First-principles data

compound	space group	system	method	remark	result	observed
Ta2MoSi6	C222	-	r2SCAN	-	elastic Debye temperature 596.6 K	-
Hg<sub>4</sub>Se<sub>4</sub>SnTe<sub>2</sub>Zn	Cm	under 4 GPa pressure	optB88-vdW	doubtful: the gap is so narrow that the bands may be crossed or inverted	computed band gap 0.10 eV	-
AlGa<sub>2</sub>N<sub>3</sub>Zr<sub>6</sub>	C2/m	-	TM	-	density of states within about 0.4 eV of the Fermi level 0.366 states/eV per atom	-
Zr2TaSiC4	P3m1	-	r2SCAN	-	density of states within about 0.2 eV of the Fermi level 0.381 states/eV per atom	-
HgPbSeTe	P3m1	-	r2SCAN	-	volume 37.6 Å³ per atom	-
Rh<sub>3</sub>Y<sub>2</sub>Zr	P-3m1	-	r2SCAN	-	lattice constant a 4.745 Å; lattice constant c 5.904 Å; density 8.335 g/cm³; mean distance to the nearest neighbour 2.839 Å	-
C<sub>5</sub>PbSi<sub>4</sub>	I-4m2	-	mBEEF	-	volume 11.6 Å³ per atom	-
zinc-blende strontium oxide	F-43m	-	vdW-DF2	-	computed smallest direct gap 2.921 eV	SrO (phase not stated): smallest direct gap 5.79 eV (2 K, at X)
delafossite CoO<sub>2</sub>Pd	-	under biaxial strain of +2.4% in the (0001) plane	r2SCAN	-	lattice constant a 2.893 Å; lattice constant c 17.56 Å; density 7.722 g/cm³; mean distance to the nearest neighbour 1.933 Å; shortest distance from O to its first shell of neighbours 1.913 Å; longest distance from O to its first shell of neighbours 1.995 Å	unstrained CoO2Pd (delafossite 3R, R-3m): a = 2.831, c = 17.746 Å (hexagonal setting, powder X-ray diffraction)
delafossite CuLaO<sub>2</sub>	-	-	PBEsol	-	volume 17.7 Å³ per atom	volume 18.10 Å³/atom (diffraction)
AlAs<sub>2</sub>BaO<sub>8</sub>	P-3m1	-	HSE06	-	computed band gap 0.00 eV	-
InPdSn	P4<sub>2</sub>/mmc	-	r2SCAN	-	density of states within about 0.2 eV of the Fermi level 0.333 states/eV per atom; Drude plasma energy (mean over directions) 6.326 eV; Drude plasma energy (in the basal plane) 6.390 eV; Drude plasma energy (along c) 6.197 eV; resistivity times mean free path, ρλ (mean over directions) 13.24 10⁻¹⁶ Ω m²; resistivity times mean free path, ρλ (in the basal plane) 12.94 10⁻¹⁶ Ω m²	-
Mo<sub>4</sub>NbW	Cmm2	-	vdW-DF-cx	-	density of states within about 0.2 eV of the Fermi level 0.529 states/eV per atom	-
Ag<sub>8</sub>BaLa<sub>2</sub>Sr	Immm	-	r2SCAN	-	density of states within about 0.4 eV of the Fermi level 0.615 states/eV per atom	-
AgCu<sub>4</sub>Pt<sub>4</sub>Ti	Pmmm	under biaxial strain of -4.5% in the (100) plane	TM	-	volume 13.4 Å³ per atom	-
diiron silicide	P-3m1	under +1.5% shear between [0001] and [11-20]	PBEsol+SOC	-	density of states within about 0.2 eV of the Fermi level 0.589 states/eV per atom; largest spin moment on one atom 2.515 μB; largest orbital moment on one atom, in size 0.044 μB	-
CaIn<sub>2</sub>Mg<sub>2</sub>N<sub>4</sub>	Cm	-	r2SCAN	-	lowest optical phonon at the zone centre (negative if imaginary) 78.14 cm⁻¹	-
TaCoNi	Imma	-	SevenNet-l3i5 (machine-learned potential)	-	shear modulus (Hill average) 79.76 GPa; Young's modulus (Hill average) 215.5 GPa; highest zone-centre vibration of the computed cell 386.2 cm⁻¹; Poisson's ratio (Hill average) 0.351; longitudinal speed of sound in a polycrystal 5.174 km/s; transverse speed of sound in a polycrystal 2.479 km/s	-
GaInSTe	P-3m1	under biaxial strain of -1% in the (0001) plane	r²SCAN+D3(BJ)	-	energy relative to the unstrained cell 1.551 meV/atom; mean in-plane stress, positive in tension -0.902 GPa	-
Ni2In-type CoGeMn	-	-	BEEF-vdW	-	lowest optical phonon at the zone centre (negative if imaginary) 94.37 cm⁻¹	-
Sr2PtO4	Cmmm	-	PBEsol	doubtful	mean electronic relative permittivity 4.345; long-wavelength refractive index (mean over directions) 2.085	-
BiNa<sub>2</sub>O<sub>6</sub>Ta	R3	(0001)-plane biaxial strain: +1.6%, cell clamped out of plane	r2SCAN	-	energy relative to the unstrained cell 6.151 meV/atom; mean in-plane stress, positive in tension 4.806 GPa	-
Al<sub>5</sub>CoLa	P4/mmm	-	PBEsol	without LO-TO splitting	highest zone-center phonon frequency 381 cm⁻¹	-
BaNaNb<sub>2</sub>O<sub>6</sub>	P4/mmm	-	LDA	-	formation energy -3.00 eV per atom	-